Computed values

Formula  Space group  Theory  Volume per atom [Å3/atom]  experiment
HfNiZn11  C2/m  DFT (r2SCAN)  14.1  -
NaMnNpBr6  P-31c, trigonal  r2SCAN+U+rVV10  30.9  -
Ta2MoSi6  C222  DFT (r2SCAN)  14.1  -
Ba2CuMgFe2F14  C2/c, monoclinic  r2SCAN+U  13.1  -
Ba2Ag5CmS6  C2/m, monoclinic  DFT (r2SCAN)  23.5  -
BaCrF4  C2/m, monoclinic  r2SCAN+U  17.6  -
RbAgTiF6  P312, trigonal  DFT (r2SCAN)  18.7  -
Eu2Os2Si2B  C2/m, monoclinic  DFT (r2SCAN)  18.8  -
Na3Tm3TeSe8  R-3m  r2SCAN+rVV10  25.9  -
Cu2AgZn8  C2/m, monoclinic  DFT (r2SCAN)  13.7  -
Ag3Mg2USe6  C2/m, monoclinic  DFT (r2SCAN)  22.3  -
Mn2GaCr3S8  R-3m, rhombohedral  DFT (r2SCAN)  18.6  -
TiVI6  P-31m, trigonal  r2SCAN+U+rVV10  36.0  -
Ca3IrGa3  C2/m  DFT (r2SCAN)  23.3  -
Sc2HfNi3  Cmmm, orthorhombic  DFT (r2SCAN)  15.8  -
La4SiSbN  Cmcm, orthorhombic  r2SCAN+rVV10  28.4  -
Sc2HfPt9  P4/mmm  DFT (r2SCAN)  15.8  -
V4W4Cr  I4/mmm, tetragonal  DFT (r2SCAN)  14.2  -
KNaZnO2  C2/c, monoclinic  DFT (r2SCAN)  14.9  KNaZnO2 (P21/c): volume = 15.13 Å³/atom (diffraction)
PF5  I4/m, tetragonal  r2SCAN+rVV10  11.2  -
Mg2Al2Po5  P-3m1, trigonal  r2SCAN+rVV10  32.6  -
LiH3F4  R-3c, rhombohedral  DFT (r2SCAN)  8.1  -
Sc6GaSi2  Immm, orthorhombic  DFT (r2SCAN)  20.5  -
AgAuF4  Immm  r2SCAN+rVV10  15.5  AgAuF4 (I4/mcm): volume = 15.12 Å³/atom (diffraction)